Simulation summary

Q: What does QSGW give for orthorhombic PbBr2 (on the r2SCAN+rVV10 structure)?
A: The computed bandgap energy is 5.52 eV.
When it is measured, the band gap is 4.1 eV (8 K, two-photon excitation spectroscopy).